First-principles data

Compound, Symmetry, Case, Theory, Volume [Å³ per atom], experimental value
AsCrNi, "P-62m, No. 189", (0001)-plane biaxial strain: -3.6%, MACE-MPA-0 (machine-learned potential), 12.9, unstrained AsCrNi (P-62m): volume 13.09 Å³/atom (diffraction)